ordered PtGe₀.₅Si₀.₅(001) slab [No. 11], slab: large / RPBE / adsorption energy of H by RPBE: 0.02 eV / adsorption energy of CO by RPBE: -0.60 eV / adsorption energy of H less that of CO by RPBE: 0.62 eV
antiperovskite Mg₃SbN / HSE06 hybrid DFT / calculated band gap: 1.4 eV; vs measured: Mg3SbN (Pm-3m): smallest direct gap = 1.3 eV (film, 295 K, optical absorption onset)
Pb₂Bi₂Cu₂O₄TeSe [No. 51] / r2SCAN+rVV10 / shear modulus: 27 GPa / Young's modulus: 68 GPa
SrW₂O₆ [No. 12] / r2SCAN+U / density: 7.07 g/cm³ / energy above competing phases: 80 meV/atom
BaAg₂GeS₄ [No. 152] / r2SCAN+rVV10 / density: 4.78 g/cm³ / energy above competing phases: 12 meV/atom / cohesive energy: 4.04 eV/atom; vs measured: BaAg2GeS4 (tetragonal, I-42m): density = 4.93 g/cm³ (calculated from X-ray cell)
Li₃DyAs₂(011̄1) slab [No. 164] / r2SCAN meta-GGA / surface energy: 0.7 J/m²
KSc2Sb2 [I4/mmm] / r2SCAN+rVV10 / shear modulus: 11 GPa / Young's modulus: 28 GPa
Rb₂NaPO₄ [No. 198] / r2SCAN meta-GGA / formation energy: -2.3 eV per atom
Ca₅Mo₄O₁₆(AsO₄) [No. 88] / r2SCAN+U / largest atomic moment: 0.15 μB / magnetisation: 0.03 T / size of the spin polarisation at Fermi level: 100 % / lead of parallel spins over the best other order: 5 meV per magnetic atom
KCu₃S₂ [No. 164] / DD-r2SCANH with spin-orbit coupling / calculated band gap: 2.7 eV; vs measured: KCu3S2 (C2/m): band gap = 1.46 eV (powder, UV-vis absorption)
Mn2FeNiGe2 [P21/m] / r2SCAN meta-GGA / formation energy: -0.2 eV per atom
HgBe4Te5 [C222] / r2SCAN+rVV10 / density: 5.90 g/cm³ / energy above competing phases: 44 meV/atom / cohesive energy: 3.24 eV/atom
Zr₄Mn₃Fe₃Co₂ [No. 166] / r2SCAN meta-GGA / density: 7.40 g/cm³ / energy above competing phases: 24 meV/atom / cohesive energy: 4.86 eV/atom / states at Fermi level: 0.65 per eV per atom
ZnSnO₂ [No. 58] / r2SCAN meta-GGA / mean surface energy of the equilibrium shape: 0.33 J/m² / share of the equilibrium shape on its main form of face: 47 % / flatness of the equilibrium shape: 1.1 / elongation of the equilibrium shape: 2.01 / sphericity of the equilibrium shape: 0.83 / formation energy of a 5 nm particle: -1.369 eV per atom
SrAg2Sn2Cl8 [Pnn2] / HSE06 hybrid DFT / calculated least direct gap: 4.05 eV
trirutile-type Al₂TeO₆ / r2SCAN+rVV10 / density-of-states mass of the electrons: 0.46 mₑ / density-of-states mass of the holes: 1.34 mₑ / electrons' least distance to the next band, among the states near their edge: 0.73 eV / electron mass in the lightest direction: 0.47 mₑ / electron mass in the heaviest direction: 0.48 mₑ / distance from the electrons' edge to the other spin's: 0.00 eV
CsNa₂Ge₃S₆ [No. 2] / HSEsol / formation energy: -0.8 eV per atom
CuBe₂P₂N₅ [No. 20] / DD-r2SCANH with spin-orbit coupling / calculated band gap: 3.8 eV
Cu₃PTe₄(102) slab [No. 121] / r2SCAN+rVV10 / work function: 5.2 eV
Ba₃AgCdS₃F₃ [No. 21] / r2SCAN meta-GGA / volume: 23 Å³ per atom
Tl₂InAlP₄ [No. 82] / r2SCAN meta-GGA / volume: 25 Å³ per atom
Li₄In₆Se₁₁ [No. 5], substitutional As on the Se site (As(Se)) / the study of a defect (r2SCAN+rVV10, along one configuration coordinate) / room-temperature width of the acceptor's emission band: 0.33 eV / defect's Huang-Rhys factor: 14.9
RbTaTeO6 [P4122] / HSE06 hybrid DFT / magnetic moment: 0.0 μB per atom
NdTiSbO₆ [No. 2] / r2SCAN meta-GGA / density: 5.72 g/cm³ / energy above competing phases: 6 meV/atom